| crystal | space group | case | measured | method | remark | volume [Å³/atom] |
|---|---|---|---|---|---|---|
| Hf2Ti2TaN5 | R3m | - | - | DFT (PBE) | - | 10.7 |
| Ba2SnPbO6 | P4/mmm | - | - | DFT (PBE) | - | 15.5 |
| Mo | Im-3m | +2.4% uniaxial strain along [111] | unstrained Mo (Im-3m): volume 15.57 Å³/atom (diffraction) | DFT (LDA) | - | 15.2 |
| Ta2Se5 | Cmmm | - | - | DFT (PBE) | - | 28.7 |
| Ni2NH | P-4m2, tetragonal | at 4 gigapascals | - | DFT (PBEsol) | - | 7.9 |
| Sn6S5Se | P-3m1 | - | - | PET-OMAD-S (machine-learned potential) | - | 24.0 |
| TiHfSrBaO6 | P4/nmm, tetragonal | under biaxial strain of -1.5% in the (001) plane | - | DFT (PBE) | - | 13.4 |
| rhombohedral KIO3 | R3m | started as R3 | KIO3 (P1): volume 17.78 Å³/atom (diffraction) | PBE+D3 | - | 18.4 |
| ScYSi2O7 | C2, monoclinic | under biaxial strain of +2% in the (010) plane | - | DFT (PBE) | - | 12.7 |
| CuGaCl4 | C2/m | - | CuGaCl4 (P-42c): volume 24.90 Å³/atom (288 K, diffraction) | rev-vdW-DF2 | - | 21.3 |
| monoclinic tungstia | P21/c, monoclinic | -1% [100] uniaxial strain | unstrained WO3 (P21/c): volume 13.24 Å³/atom (diffraction) | PET-OMAD-S (machine-learned potential) | - | 13.7 |
| lutetium monosulfide | F-43m, cubic | - | LuS (Fm-3m): volume 18.82 Å³/atom (diffraction) | PBE+D3(BJ) | - | 25.7 |
| BeAl | P-6m2 | at 6 GPa | - | DFT (r2SCAN) | - | 11.9 |
| Zn2RbBO3H2 | R32, rhombohedral | - | - | SevenNet-0 (machine-learned potential) | doubtful: it relaxed to a cell whose proportions differ from the given one's by over 8% | 17.4 |
| SnGe2O6 | C222, orthorhombic | at 5 gigapascals | - | DFT (PBE) | - | 17.4 |
| Sn4Ni3 | C2/m, monoclinic | - | volume 17.86 Å³/atom (diffraction) | DFT (PBEsol) | - | 17.4 |
| orthorhombic plumbous chloride | - | under biaxial strain of +1.5% in the (010) plane | unstrained PbCl2 (Pnma): volume 25.91 Å³/atom (diffraction) | DFT (PBE) | - | 28.7 |
| cubic strontium dichloride | - | under biaxial strain of -2% in the (001) plane | unstrained SrCl2 (Fm-3m): volume 28.23 Å³/atom (diffraction) | DFT (PBE) | - | 28.2 |
| Sn8CuPd | C222, orthorhombic | - | - | DFT (PBE) | - | 24.7 |
| Mo3ReS6Se2 | Cm | - | - | r²SCAN+D3(BJ) | - | 18.5 |
| Sb3GaAs4 | P3m1, trigonal | at 2 gigapascals | - | DFT (PBEsol) | - | 27.1 |
| silicon(IV) oxide | I4/mmm, tetragonal | under biaxial strain of +1% in the (001) plane | unstrained SiO2 (P3221): volume 12.58 Å³/atom (298 K, diffraction) | non-SCC DFTB (tight binding) | - | 16.9 |
| WNbS2Se2 | P-6m2, hexagonal | +1.5% [0001] uniaxial strain | - | PBE+D3(BJ) | - | 19.5 |
| Cu2Na2SeTe | P4mm, tetragonal | - | - | PET-OMat-S (machine-learned potential) | - | 21.1 |